Calculated properties

Mo2Se3Te (P3m1), +1.2% biaxial strain in the (0001) plane by DFT (PBE) (remark: doubtful) → electron band mass 0.57 m_e
hexagonal Na3Bi (P63/mmc) by MS2 → theoretical band-gap energy 0.00 eV; vs observed: Na3Bi (6-layer polytype, P63/mmc): band gap 0.07 eV (film, 3 layers, 4.5 K, scanning tunnelling spectroscopy)
3C-SiC, uniaxial [001] strain of +2.4% by MACE-MPA-0 (machine-learned potential) (remark: without LO-TO splitting) → highest Γ-point phonon frequency 736 cm-1; vs observed: unstrained SiC (3C (zinc blende), F-43m): highest zone-centre phonon 797.5 cm⁻¹ (292 K, FTIR reflectance)
LaNbO4 (P-4m2), in the YNbO4 lattice by DFT (PBE) → mean distance to the closest neighbouring atom 2.148 angstrom, average nearest-neighbor distance at the 4-coordinate La site 2.272 angstrom
Mn2FeCo (Pmm2), uniaxial [001] strain of +1% by MEAM (force field) → strain energy per atom 0.512 meV atom⁻¹, tension-positive uniaxial stress 1.407 GPa
Re3Mn3In2C2 (P-4m2) by r2SCAN meta-GGA (remark: not the ground state; doubtful) → enthalpy of formation 0.12 eV/atom
InGaAl2N4 (Pm) by GW (G₀W₀@PBE) → theoretical band-gap energy 2.69 eV
AuAlSe2 (P3m1) by PET-MAD-S 1.6 (machine-learned potential) → lowest ω_opt(Γ) (< 0 if imaginary) 34.94 cm-1
In2AlAs3 (Imm2) by DFT (PBEsol) → ρ 5.081 g cm⁻³, mean distance to the closest neighbouring atom 2.514 angstrom, unit-cell parameter a 4.201 angstrom, lattice constant b 12.60 angstrom, c-axis lattice parameter 5.945 angstrom, average nearest-neighbor distance at the 4-coordinate Al site 2.471 angstrom
ordered Sr0.5Ba0.5RuO3 (P4/mmm) by DFT (PBEsol) (remark: doubtful) → magnetic moment 0.34 μB/atom
ordered AgGa0.5Al0.5Te2 (I-4) by PET-OMat-S (machine-learned potential) → isotropic shear modulus μ (Hill approximation) 16.19 GPa, Young's modulus (Voigt–Reuss–Hill average) 42.95 GPa, elastic stiffness constant C11 56.19 GPa, elastic stiffness constant C12 35.41 GPa, elastic stiffness constant C13 34.08 GPa, elastic stiffness constant C33 51.49 GPa
face-centered cubic Pd by r2SCAN meta-GGA → V/N 15.0 A^3/atom; vs observed: volume 14.75 Å³/atom (diffraction)
ordered GaP0.75As0.25 (Cm) by r²SCAN+D3(BJ) → aggregate compressional wave velocity VP 5.978 km s⁻¹, vt (polycrystal) 3.522 km s⁻¹, Debye temperature from elastic constants 424.2 K
MnPdF4 (Cmmm), ferromagnetic by DFT (PBEsol) → unit-cell parameter a 7.000 angstrom, lattice constant b 7.049 angstrom, c-axis lattice parameter 3.213 angstrom, ρ 4.972 g cm⁻³, mean distance to the closest neighbouring atom 2.029 angstrom
BaSrNiO3 (Imm2) by CHGNet 0.3.0 (machine-learned potential) → isotropic shear modulus μ (Hill approximation) 30.17 GPa, Young's modulus (Voigt–Reuss–Hill average) 79.67 GPa, Voigt-Reuss-Hill Poisson ratio ν_VRH 0.321, aggregate compressional wave velocity VP 4.521 km s⁻¹, vt (polycrystal) 2.323 km s⁻¹, Debye temperature from elastic constants 304.7 K
Ti7NbN8 (C2/m), uniaxial [100] strain of +2% by DFT (PBEsol) → unit-cell parameter a 20.03 angstrom, lattice constant b 2.970 angstrom, c-axis lattice parameter 5.151 angstrom, ρ 5.878 g cm⁻³, mean distance to the closest neighbouring atom 2.107 angstrom, minimum first-shell distance around N 2.089 angstrom
GeBiSbS4 (R3m) by rVV10 (remark: doubtful: the gap is so narrow that the bands may be inverted) → hole effective mass (harmonic mean over directions) 0.595 m_e
MnFe2 (Cmme), under biaxial strain of +0.8% in the (100) plane by DFT (PBEsol) → theoretical band-gap energy 0.00 eV
In5N2Sb3 (I-4m2) by PET-OMat-S (machine-learned potential) → V/N 26.9 A^3/atom
FeTaO2Se2 (P2/m), +1.5% [001] uniaxial strain, lateral dimensions fixed by DFT (PBEsol) → electronic density of states near the Fermi level (within about 0.4 eV) 0.521 states/eV per atom, maximum local spin moment 3.102 μ_B, strain energy per atom 1.633 meV atom⁻¹, tension-positive uniaxial stress 2.358 GPa
Al3PAsSb (P3m1) by DFT-LDA → enthalpy of formation -0.36 eV/atom
Mg2PBr (P3m1), under biaxial strain of -2.4% in the (0001) plane by DFT (PBE) → theoretical band-gap energy 1.65 eV
Pt4Au3 (R3m), uniaxial [0001] strain of +2% by DFT-LDA → electronic density of states near the Fermi level (within about 0.2 eV) 0.893 states/eV per atom, tension-positive uniaxial stress 3.587 GPa
Zn4SO7 (F-43m) by DFT-LDA → ρ 5.011 g cm⁻³, mean distance to the closest neighbouring atom 1.757 angstrom, unit-cell parameter a 8.131 angstrom, average nearest-neighbor distance at the 6-coordinate S site 1.712 angstrom
Sn4AsF4Cl (Cm), at 4.5 GPa by rev-vdW-DF2 → V/N 18.4 A^3/atom
VCrMo4N6 (P3m1) by DFT (PBE) → V/N 9.5 A^3/atom
ordered LiNb0.5Ta0.5O3 (R3) by DFT (PBE) → unit-cell parameter a 5.250 angstrom, c-axis lattice parameter 14.45 angstrom, ρ 5.542 g cm⁻³, mean distance to the closest neighbouring atom 1.960 angstrom
ordered CdSn0.5Si0.5N2 (Pc) by MACE-MPA-0 (machine-learned potential) → V/N 14.1 A^3/atom
SnPtSe4 (P-3m1), -1.5% biaxial strain in the (0001) plane by rVV10 → strain component in the direction normal to (0001) 2.490 %
Ni3Ru (R-3m) by r²SCAN+rVV10 → electronic density of states near the Fermi level (within about 0.2 eV) 1.408 states/eV per atom, average vF 2.916 10⁵ m/s, spin polarisation near the Fermi level -32.91 %, maximum local spin moment 0.854 μ_B
Zn6S2Se3Te (P3m1) by DFT (PBE) → theoretical minimum direct band gap 0.510 eV
SrSn2Si2 (P-3m1), uniaxial [0001] strain of +0.75% by DFT (PBE) → mean transverse normal strain -0.137 %